DFT results

Compound & Space group & Case & Method & Remark & Result & measured \\
\hline
Hf$_2$Zr$_3$C$_5$ & R$\bar{3}$m & - & PET-OMat-S (machine-learned potential) & - & formation energy -1.0 eV per atom & - \\
WMoN$_2$ & P3m1 & -1% biaxial strain in the (10-10) plane & revPBE & - & volume 12 Å³ per atom & - \\
MgCdS$_2$ & R3m & +1% biaxial strain in the (0001) plane & RPBE & - & calculated band gap 2.0 eV & - \\
Zr$_2$CN & P4/mmm & +3.6% shear strain between [110] and [001] & r2SCAN & - & mean distance to the nearest neighbour 2.294 Å; shortest distance from N to its first shell of neighbours 2.290 Å; longest distance from N to its first shell of neighbours 2.376 Å & - \\
NaIrSi$_3$ & I4mm & - & PBEsol & - & density 5.967 g/cm³; mean distance to the nearest neighbour 2.509 Å; lattice constant a 4.013 Å; lattice constant c 10.35 Å; mean distance from the Na site to its 17 nearest neighbours 3.219 Å & - \\
ScIn3Al2N6 & P3m1 & +4.5% uniaxial strain along [0001] & PBE & - & calculated band gap 0.5 eV & - \\
La2ScGaO6 & P21/c & on the lattice of La2ScInO6 & PBEsol & - & mean distance to the nearest neighbour 2.144 Å; mean distance from the Ga site to its 6 nearest neighbours 2.066 Å & - \\
SnS$_2$ & I$\bar{4}$2d & - & WC & doubtful: it relaxed to a cell whose proportions differ from the given one's by over 8% & volume 27 Å³ per atom & - \\
CoAgAl$_2$ & P3m1 & on the lattice of CoCuAl2 & PBEsol & - & density of states within about 0.4 eV of the Fermi level 0.559 states/eV per atom; spin polarisation near the Fermi level -31.05 %; largest spin moment on one atom 1.672 μB & - \\
AsNbO$_4$ & Pnna & - & PBEsol & - & hole mass (harmonic mean over directions) 2.695 m_e; highest zone-centre vibration of the computed cell 923.1 cm⁻¹ & - \\
MnFePd$_3$Ni$_3$ & P4mm & - & rSCAN & - & density of states within about 0.2 eV of the Fermi level 0.559 states/eV per atom; spin polarisation near the Fermi level -45.35 %; largest spin moment on one atom 3.875 μB & - \\
Bi$_2$MnFeO$_6$ & R3 & -1.5% biaxial strain in the (0001) plane & SevenNet-l3i5 (machine-learned potential) & - & volume 13 Å³ per atom & - \\
GaAl$_4$P$_2$Sb$_3$ & R3m & -2.25% biaxial strain in the (10-10) plane & PET-MAD-S 1.6 (machine-learned potential) & - & volume 25 Å³ per atom & - \\
bcc Au & - & - & PET-OMAD-S (machine-learned potential) & - & volume 17 Å³ per atom & Au (Fm-3m): volume 16.96 Å³/atom (diffraction) \\
CdBr$_2$ & - & isolated sheet, on the lattice of HgBr2 & TPSS & doubtful & hole mass (harmonic mean over directions) 1.724 m_e & - \\
TiTaW$_2$Co$_{12}$ & Amm2 & - & r2SCAN & - & density of states within about 0.4 eV of the Fermi level 0.773 states/eV per atom & - \\
Bi$_2$Se$_3$ & - & isolated sheet & PBEsol & - & formation energy -0.4 eV per atom & - \\
BaSrHfZrO$_6$ & F$\bar{4}$3m & - & SCAN & - & volume 14 Å³ per atom & - \\
BiMnO$_3$ & R3c & - & LDA & doubtful & density of states within about 0.2 eV of the Fermi level 0.139 states/eV per atom & - \\
orthorhombic FeB$_4$ & - & at 2.5 GPa & RPBE & - & density of states within about 0.2 eV of the Fermi level 0.342 states/eV per atom & - \\
MoMnP$_2$ & P$\bar{3}$m1 & - & PET-OMat-S (machine-learned potential) & - & elastic constant C44 204.7 GPa; Poisson's ratio (Hill average) 0.236; longitudinal speed of sound in a polycrystal 6.844 km/s; transverse speed of sound in a polycrystal 4.023 km/s; elastic Debye temperature 556.7 K & - \\
SnWS$_2$Te$_2$ & P3m1 & - & rev-vdW-DF2 & - & volume 24 Å³ per atom & - \\
HfMoN$_2$ & Imm2 & -1% uniaxial strain along [100] & PET-OMat-S (machine-learned potential) & - & energy relative to the unstrained cell 1.194 meV/atom; uniaxial stress, positive in tension -3.416 GPa & - \\
spinel ZnFe$_2$O$_4$ & Fd$\bar{3}$m & no spin & PBE+U & - & calculated band gap 0.0 eV & ZnFe2O4 (Fd-3m): band gap 1.96 eV \\
TiGe$_2$O$_6$ & C2 & - & HSE06 & - & calculated smallest direct gap 6.085 eV & - \\
Li$_2$CdSn & P$\bar{6}$m2 & - & SCAN & - & volume 21 Å³ per atom & - \\
CuBiS2 & R-3m & - & LDA & - & formation energy -0.3 eV per atom & CuBiS2 (Pnma): formation enthalpy -0.3581 eV/atom (298 K, EMF) \\
Nd$_2$Fe$_2$Pb & P4/mbm & - & PBE & - & formation energy -0.1 eV per atom & - \\
ScTaO$_4$ & P$\bar{4}$m2 & - & PBEsol & - & formation energy -3.2 eV per atom & - \\
Mg$_3$P$_2$ & Pn$\bar{3}$m & - & SevenNet-0 (machine-learned potential) & - & volume 22 Å³ per atom & volume 20.75 Å³/atom (diffraction) \\
LaFe$_8$Si$_5$ & I4/mcm & - & PBE & - & calculated gap between filled and empty bands at the mesh's k-points, which can be wider than the band gap (0 if under 0.1 eV) 0.00 eV & - \\
Ge$_2$Cd$_2$SeTe$_3$ & Pmmm & - & LDA & doubtful & density of states within about 0.2 eV of the Fermi level 0.200 states/eV per atom & - \\